Computed values

Task: estimate the HSE06 result for Al3InN4 in Pm-3m, cubic.
Answer: computed largest spacing between adjacent energy levels near the Fermi level 3.220 eV and computed HOMO-LUMO gap 3.220 eV

Task: estimate the HSE03 result for a substitutional Zn impurity at the B site (site 1 of 4) in AlGaB4N6 in Pm, monoclinic (1 in 8).
Answer: computed largest spacing between adjacent energy levels near the Fermi level 2.991 eV, computed HOMO-LUMO gap 0.095 eV, total magnetization of the cell 0.998 μ_B and largest single-site spin moment (m_max) 0.314 μ_B

Experimentally, undoped BaCd2P2 (P-3m1) has a band gap of 1.46 eV (powder, photoluminescence).
Q: What does PBE give for a neutral Cd-on-P antisite defect in BaCd2P2 in P-3m1, trigonal (30-atom cell) (remark: doubtful: the moment doesn't fit the electron count, so bands are partly filled on this k-mesh)?
A: The computed largest spacing between adjacent energy levels near the Fermi level is 0.366 eV and the computed HOMO-LUMO gap is 0.000 eV.

Q: What does B3LYP give for ScInSi2O7 in C2, monoclinic?
A: The computed largest spacing between adjacent energy levels near the Fermi level is 5.749 eV and the computed HOMO-LUMO gap is 5.749 eV.